DFT results

RPBE gives Mn₂Pd₃(105) (space group I4/mmm) a surface energy γ of 1.24 J/m². r2SCAN gives Nb₃N(021) (space group Pnma) a surface energy γ of 2.66 J/m². r2SCAN gives scandium disilicide (space group I4₁/amd) a cell volume per atom of 16.9 Å³/atom. In experiments on ScSi2 (P6/mmm), the volume is 14.97 Å³/atom (diffraction). r2SCAN+rVV10 predicts that NbCoSi (space group Pnma) has a net magnetization of 0.00 μB per atom.